Calculations on La3Mg3HfNbO12 (Ia-3) with r²SCAN yield a volume per atom of 14 Å3/atom.

With r²SCAN, we obtain for Sc2CO (No. 166) a density ρ of 4.08 g cm⁻³, an energy relative to the most stable decomposition products of 18 meV atom⁻¹ and a N(EF) of 0.02 per eV per atom.

With r²SCAN, we obtain for Ag4ZrO5 (C2/m) a volume per atom of 15 Å3/atom.

Calculations on a dilute O solute in ScHf3C3 (P2/m) with r²SCAN+rVV10 yield a solution energy of O on the C site of -7.87 eV, a heat of solution of oxygen on the carbon sublattice at the solubility limit of -0.85 eV and a misfit volume of substitutional oxygen on the carbon sublattice of -4.7 Å³.

Calculations on MgBe2(PO4)2 (No. 14) with a hybrid's calculation of manganese's light (HSE06 ΔSCF on r²SCAN+U's structure, scaled to measurement) yield a Mn²⁺ photoluminescence (PL) energy of 1.88 eV.

With r²SCAN+rVV10, we obtain for the (001) Mg3ZnSb2N6 surface (No. 4) an E_surf of 1.5 J m-2.

Calculations on baddeleyite titanium dioxide with r²SCAN yield a bulk modulus K of 186 GPa. When it is measured, the bulk modulus is 290 GPa (powder, high-pressure X-ray diffraction).

With HSE, we obtain for NaBaZrSbO6 (No. 148) a computed band gap of 5.2 eV.

Calculations on Zr35Te (P-6m2) with r²SCAN yield a volume per atom of 23 Å3/atom.

Calculations on Li5CuS3 (lithium copper sulfide) (No. 15) with HSE yield a formation enthalpy of -1.3 eV/atom.

With r²SCAN+rVV10, we obtain for In3BiTe (indium bismuth telluride) (No. 11) (remark: with most of the surface rearranged) a crystal elongation from the Wulff construction of 1.08, an equilibrium crystal shape (ECS) flatness of 1.11, a percentage of total facet area from the dominant form in the equilibrium morphology of 15 %, a weighted surface energy of the Wulff shape of 0.39 J m-2, a formation energy of a 5-nanometer particle of -0.013 eV/atom and an equilibrium crystal shape (ECS) sphericity Ψ of 0.96.

With r²SCAN, we obtain for the (11-29) surface of ZrRe2 (R-3m) an E_surf of 3.0 J m-2.

With r²SCAN, we obtain for Sc2SnO5 (scandium tin oxide) (No. 58) a net spin moment of 0.0 μB per atom.

Calculations on a neutral B-site vacancy in Nd(HF)(BF4)2F (No. 11) with r²SCAN (remark: 4f moments left out) yield a change in total cell magnetization due to one vacancy of 1 μB.

With r²SCAN, we obtain for wurtzite nickel oxide a formation enthalpy of -0.9 eV/atom. In experiments on NiO (Fm-3m), the formation enthalpy is -239.7 kJ/mol (298 K, Kubaschewski thermochemical tables).

Calculations on KMo2O5 (potassium molybdenum oxide) (No. 10) with r²SCAN yield a density ρ of 5.49 g cm⁻³, an energy relative to the most stable decomposition products of 45 meV atom⁻¹, an energy of cohesion of 5.43 eV/atom and a N(EF) of 0.22 per eV per atom.